Calculated properties

compound	space group	system	method	result	observed
LaZnPO	P4/nmm	(100) surface, 8.0 Å film	r²SCAN	ionization potential 4.0 eV	-
Ag7AuAl2Sb	Cm	-	PET-OMAD-S (machine-learned potential)	bulk modulus 102 GPa	-
CaTiIr2Ge	I-4m2	(100) surface, 4.0 Å film	r2SCAN+D3(BJ)+SOC	work function 3.5 eV	-
ZrSiO4	I41/amd	-	rigid-ion Morse (force field)	bulk modulus 255 GPa	bulk modulus 224.9 GPa (zircon, single crystal, 300 K, single-crystal X-ray diffraction in diamond-anvil cell)